DFT results

| Compound | Space group | System | Theory | Remark | Result | observed |
|---|---|---|---|---|---|---|
| Hg3WN4 | I-42m | +2% uniaxial strain along [001], other dimensions held | r2SCAN meta-GGA | - | strain energy per atom 2.577 meV/atom; applied uniaxial stress (σ > 0 for tension) 2.825 GPa | - |
| NbO | Pm-3m, #221 | - | r2SCAN meta-GGA | - | volume 12.5 Å³/atom | volume 12.44 Å³/atom (diffraction) |
| PbGe3C2 | P3m1, #156 | -2.25% biaxial strain in the (11-20) plane | HSE06 hybrid DFT | - | computed electronic band gap 0.00 eV | - |
| YAuSnS3 | Cmcm | +1.5% biaxial strain in the (001) plane, other dimensions held | r2SCAN meta-GGA | - | effective mass of electrons 0.44 m₀ | - |
| ordered In2Se0.5S0.5 | R-3m, #166 | at 4 GPa | SevenNet-0 (machine-learned potential) | - | volume 24.2 Å³/atom | - |
| MnRh5Au2 | I4/mmm, #139 | - | GGA-PBEsol | not the ground state | volume 14.2 Å³/atom | - |
| Sn2TiO4 | P42/mbc, #135 | +3% uniaxial strain along [110], other dimensions held | r2SCAN meta-GGA | - | mean nearest-neighbour (NN) spacing 2.021 Å; minimum distance from Ti to its nearest neighbors 1.978 Å; longest Ti–neighbour distance in the first coordination sphere 2.004 Å | - |
| ZnSn2Se3 | Immm, #71 | - | r2SCAN meta-GGA | - | ΔEf -0.41 eV atom⁻¹ | - |